As measured, CaF2 (phase not stated) has a bulk modulus of 83.1 GPa (293 K, cubic, from single-crystal elastic constants). According to PET-OMAD-S (machine-learned potential), CaF2 (space group Pnnm) has a bulk modulus of 67 GPa.

At the DFT-PBEsol level, SrNbO3 (space group Pm-3m, No. 221) (same cell size and shape as SrTiO3) shows a density of states at the Fermi level of 0.211 states/eV per atom.

According to DFT-PBEsol, a sheet of TiTaS2Te2 has a mean distance to the nearest neighbour of 2.537 Å, a height between the outermost atoms of 3.787 Å, a lattice constant a of 3.446 Å, a lattice constant b of 6.048 Å and a mean distance from the Ti site to its 6 nearest neighbours of 2.639 Å.

According to PW91, TiZrS4 (space group P-3m1, No. 164) (+2.4% equibiaxial strain in (0001)) has a calculated band gap of 0.23 eV.

In the lab, Cs2O (R-3m) shows a volume of 33.10 Å³/atom (diffraction). According to SevenNet-l3i5+D3(BJ) (machine-learned potential), Cs2O (space group Pnma) has a volume of 31.5 Å³ per atom.

At the MACE-MPA-0+D3(BJ) (machine-learned potential) level, SrAl2HfO6 (space group P4/mmm, No. 123) shows a volume of 10.1 Å³ per atom.

At the DFT-PBE level, SnPbS2 (space group Imma, No. 74) shows a volume of 26.6 Å³ per atom.

At the DFT-PBE level, SnSi3C2Ge2 (space group P3m1, No. 156) shows a lattice constant a of 3.648 Å, a lattice constant c of 12.10 Å, a density of 4.433 g/cm³ and a mean distance to the nearest neighbour of 2.099 Å.

According to PBE0@PBE, SnSi3C4 (space group P-43m, No. 215) (+0.5% strain applied along the [111] axis) has a calculated smallest direct gap of 3.133 eV.

At the MACE-MPA-0 (machine-learned potential) level, YScIn2N4 (space group P2/m, No. 10) shows an energy relative to the Cmmm order of 6.086 meV/atom.

According to EAM (force field), AgCuAl2 (space group Pmm2, No. 25) (+4.5% strain applied along the [001] axis) (remark: doubtful: it relaxed to a cell whose proportions differ from the given one's by over 8%) has a volume of 15.9 Å³ per atom.

At the MACE-MPA-0 (machine-learned potential) level, TaNiSi (space group F-43m, No. 216) shows a lowest optical phonon at the zone centre (negative if imaginary) of 189.8 cm⁻¹.

At the WC level, TaTiRu2Co2 (space group Imm2) shows a density of states within about 0.2 eV of the Fermi level of 1.197 states/eV per atom.

At the DFT-PBEsol level, NbMoNi6 (space group P-6m2) shows a volume of 11.7 Å³ per atom.

At the DFT-PBEsol level, a nanosheet of phosphorus (P) (uniaxial strain ε_xx = +0.8%, x ∥ shortest lattice vector) shows a lowest optical phonon at the zone centre (negative if imaginary) of 108.5 cm⁻¹.

At the PET-MAD-S 1.6 (machine-learned potential) level, Y2AuCuSb4 (space group P-4m2, No. 115) (remark: without LO-TO splitting) shows a highest zone-center phonon of 163 cm⁻¹.